DFT results

compound & space group & system & expt. & functional & remark & result \\
\hline
ZrRu3O8 & Immm & - & - & r²SCAN & - & volume per atom 11.0 Å3/atom \\
HfTiGe2C4 & P3m1 & - & - & GGA-PBEsol & - & compression modulus 162 GPa \\
Cs2SrH4 & I4/mmm & - & - & WC & - & elastic stiffness constant C$_{13}$ 6.67 GPa; elastic stiffness constant C$_{33}$ 32.92 GPa; elastic stiffness constant C$_{44}$ 8.57 GPa; Voigt-Reuss-Hill Poisson ratio ν$_{VRH}$ 0.220; speed of sound (longitudinal, polycrystalline) 3.030 km s⁻¹; shear sound speed (polycrystalline) 1.816 km s⁻¹ \\
Ga$_{2}$AlP$_{2}$Sb & Cm, No. 8 & +2% equibiaxial strain in (100) & - & r²SCAN & - & distance from antimony to the furthest atom in its first coordination sphere 2.667 Å \\
titanium monoxide & P$\bar{6}$2m, No. 189 & - & - & LDA & - & electronic density of states near the Fermi level (within about 0.2 eV) 0.147 states/eV per atom \\
Na$_{4}$H$_{2}$O$_{2}$BrCl & Pm, No. 6 & - & - & HSE06 & - & calculated band gap 5.04 eV \\
chalcopyrite AgInSe2 & I-42d & - & volume 27.27 Å³/atom (diffraction) & OFR2 & - & volume per atom 27.4 Å3/atom \\
KHSe & I4mm, No. 107 & - & - & HSEsol & - & calculated band gap 3.28 eV \\
Zr2MoAg & P4/mmm & - & - & HSE06 & doubtful: it includes the strain energy of another functional's geometry & E$_{form}$ -0.07 eV/atom \\
Tl2SiF6 & Fm-3m & on the lattice of Cs2SiF6 & - & B3PW91 & - & calculated band gap 6.87 eV \\
WNbSSe$_{3}$ & P3m1, No. 156 & 2 GPa & - & HSE06+D3(BJ) & - & calculated band gap 0.00 eV \\
aluminum niobate & F$\bar{4}$3m, No. 216 & - & - & r²SCAN & - & calculated lowest direct bandgap 5.683 eV \\